Formula; System; Method; Remark; Top optical phonon [cm-1]; observed
B1 calcium oxide; P = 3 GPa; rigid-ion Morse (force field); without LO-TO splitting; 415; CaO (Fm-3m) at ambient pressure: highest zone-centre phonon = 295 cm⁻¹ (infrared dielectric response)